Benchmark for KPuCO5 (P63/mmc)

### Lattice constant a
| source | value | notes |
|---|---|---|
| PBEsol | 5.05 Å | calculated |
| lab | 5.09 Å | - |

### Lattice constant c
| source | value | notes |
|---|---|---|
| PBEsol | 10.14 Å | calculated |
| lab | 9.83 Å | hexagonal, single crystal |

### Volume
| source | value | notes |
|---|---|---|
| r2SCAN+U | 13.96 Å³/atom | calculated |
| LDA+U | 12.74 Å³/atom | calculated |
| r2SCAN | 13.95 Å³/atom | calculated |
| MACE-MPA-0 (machine-learned potential) | 15.46 Å³/atom | calculated |
| PBEsol | 14 Å³/atom | calculated |
| lab | 13.78 Å³/atom | diffraction |